zinc blende indium(III) antimonide (space group F-43m) / PBE / volume per atom: 37 Å³/atom; vs experiment: volume = 34.12 Å³/atom (diffraction)
IrCo2 (space group P-3m1), -1.2% uniaxial strain along [0001] / PBE (remark: not the ground state) / net magnetization: 1.1 μB/atom
ordered MoSe0.5S1.5, sheet, +0.8% biaxial strain in its plane / LDA / E_strained − E_unstrained: 1.650 meV/atom / average in-plane stress σ2D (+ tensile, − compressive): 1.336 N/m
AgBiO2 (space group P2_1/m) / PBE (remark: doubtful: it includes the strain energy of another functional's geometry) / E_f: -0.7 eV/atom
LaLuGa2O6 (space group P4/mmm) / MACE-MPA-0 (machine-learned potential) / volume per atom: 11 Å³/atom
TaNbO5 (space group P2_1/m), +1.2% biaxial strain in the (001) plane / PBEsol / E_strained − E_unstrained: 5.603 meV/atom / ⟨σ∥⟩ (tension positive): 5.675 GPa
PbSiCSn (space group Pmm2), on the lattice of GeSiCSn / PBEsol / density of electronic states g(E) within roughly 0.2 eV on either side of the Fermi level: 0.238 states/eV per atom / mean Fermi velocity ⟨vF⟩: 9.416 10⁵ m/s
AuIn (space group P4/mmm), +2% uniaxial strain along [001] / MACE-MPA-0 (machine-learned potential) / E_strained − E_unstrained: 0.209 meV/atom / longitudinal stress in uniaxial tension (+) or compression (−): 0.116 GPa